B2 lanthanum antimonide / DFT-r2SCAN / V/N: 31.3 Å³/atom; vs measured: LaSb (Fm-3m): volume = 34.17 Å³/atom (diffraction)
NaBaCdBi (P4/nmm) / DFT-HSE06 / V/N: 34.4 Å³/atom
tetragonal TcCs3O4 (I-42m) / MACE-MPA-0+D3(BJ) (machine-learned potential) / V/N: 24.4 Å³/atom
tetragonal SbAlP2 (P-4m2), P = 2 GPa / SCAN / V/N: 24.1 Å³/atom
monoclinic Al4N3P (Cm) / DFT (LDA) / V/N: 12.4 Å³/atom
tetragonal Ni4Pd3Mn (I4/mmm) / DFT-r2SCAN / V/N: 12.7 Å³/atom
NaIn4I5 (R-3m), +2.4% biaxial strain in the (0001) plane / DFT-PBEsol / V/N: 38.8 Å³/atom
tetragonal Al4Ru5Ti (P4/mmm), P = 5 GPa / DFT-PBEsol / V/N: 13.1 Å³/atom